Computed values

| crystal | space group | case | theory | remark | result | experiment |
|---|---|---|---|---|---|---|
| β-MoB | Cmcm | +1.6% biaxial strain in the (001) plane | HLE17 | - | calculated band gap 0.00 eV | unstrained MoB (β, Cmcm): band gap 0 eV (metallic, no gap) |
| GaB7N8 | P3m1 | - | HSE06+BSE | - | refractive index at 589 nm with excitons 2.174 | - |
| GaIn4As3Sb2 | R3m | at p = 1.5 GPa | PET-OMat-S (machine-learned potential) | - | volume 30.3 Å³/atom | - |
| Ir-Rh compound Ir3Rh | P4/mmm | - | DFT-PBEsol | - | resistivity from phonons at 300 K (in the basal plane) 5.047 μΩ cm; resistivity from phonons at 300 K (along c) 5.459 μΩ cm; electron-phonon coupling constant λ 0.386; electrons' mean free path at 300 K 8.326 nm | - |
| Nb2Se | P4/nmm | - | SCAN+rVV10 | - | volume 18.9 Å³/atom | Nb2Se (C2/m): volume 18.51 Å³/atom (diffraction) |
| H (hydrogen) | P63/mmc | at p = 2 GPa | r2SCAN+D3(BJ) | doubtful: two programs disagree under rVV10 | lowest optical phonon at the zone centre (negative if imaginary) -235.2 cm⁻¹ | - |
| MgTiPtPd | F-43m | - | HSE12s | - | lowest optical phonon at the zone centre (negative if imaginary) 88.77 cm⁻¹ | - |
| ordered Sr0.5Ca0.5Cd | Fm-3m | using the SrCaAg2 cell parameters | DFT (LDA) | - | density of states within about 0.2 eV of the Fermi level 0.627 states/eV per atom; mean Fermi velocity 5.452 10⁵ m/s | - |